Calculated properties

1. LaMnSi2 (space group Cmcm), -3% biaxial strain in the (100) plane: AM05 density of electronic states g(E) within roughly 0.2 eV on either side of the Fermi level 0.508 states/eV per atom, electron spin polarization in an energy window around E$_F$ -27.11 %, max. atomic spin moment m$_s$ 1.776 Bohr magnetons; vs observed: unstrained LaMnSi2 (Cmcm): ordered moment 2.07 μB (for Mn, 2 K, neutron powder diffraction)
2. cubic perovskite barium ruthenate (space group Pm$\bar{3}$m), under 4 GPa: DFT (LDA) density of electronic states g(E) within roughly 0.2 eV on either side of the Fermi level 0.800 states/eV per atom, electron spin polarization in an energy window around E$_F$ 3.38 %, max. atomic spin moment m$_s$ 0.604 Bohr magnetons
3. rhombohedral TaMnB$_4$ (space group R3m): DFT-PBEsol magnetic moment 0.21 Bohr magnetons per atom
4. tetragonal scandium tantalate (space group P$\bar{4}$m2): DFT-PBE (remark: doubtful) effective mass of electrons 0.69 m_e
5. A15 Cr$_3$Pt, initial structure: P42/mmc: DFT-PBEsol E$_f$ -0.03 eV/atom
6. tetragonal Mg$_2$HgZnO$_4$ (space group P4mm): SevenNet-l3i5 (machine-learned potential) E$_f$ -1.60 eV/atom
7. tetragonal barium iron tin oxide (Ba2FeSnO6) (space group P4/mmm, no. 123): DFT-r2SCAN (remark: doubtful) density of electronic states g(E) within roughly 0.2 eV on either side of the Fermi level 0.077 states/eV per atom, electron spin polarization in an energy window around E$_F$ 67.29 %
8. orthorhombic germanium monosulfide, biaxially strained by -0.5% in the (100) plane: rev-vdW-DF2 lattice parameter along the a axis 10.58 angstrom, lattice parameter b 3.667 angstrom, unit-cell edge length c 4.256 angstrom, theoretical density 4.210 g/cc, mean nearest-neighbour distance 2.462 angstrom, minimum first-shell distance around S 2.462 angstrom; vs observed: GeS (Pnma): a = 10.47, b = 3.641, c = 4.297 Å (diffraction, on the paper's own axes); unstrained GeS (Pnma): density 4.24 g/cm³ (single crystal, 298 K)